| crystal | symmetry | system | method | calculated Eg (direct) [eV] | measured |
|---|---|---|---|---|---|
| Cu4TiS4 | I-42m | - | DFT-LDA | 1.717 | - |
| stannite Cu2CdSnSe4 | I-42m | at 2 GPa | HSE | 0.370 | Cu2CdSnSe4 (I-42m) at ambient pressure: band gap = 0.89 eV |
| WMoO6 | Amm2 | - | rev-vdW-DF2 | 0.943 | - |
| zinc telluride (ZnTe) | P63mc | - | r2SCANh | 2.531 | ZnTe (cubic, F-43m): band gap = 2.26 eV (300 K) |
| PbSiCl6 | C2 | ε_[100] = -2.4%, uniaxial | HSE06@PBE | 4.728 | - |
| K5RbS6 | Amm2 | -4.5% biaxial strain in the (100) plane, other dimensions held | HSE06@PBE | 2.755 | - |
| SnGe2SiO8 | P2/m | -0.5% biaxial strain in the (001) plane | GGA-PBEsol | 1.794 | - |
| BaPbSn2O6 | Amm2 | biaxial ε∥ = +0.5%, (001) plane | r²SCAN | 2.411 | - |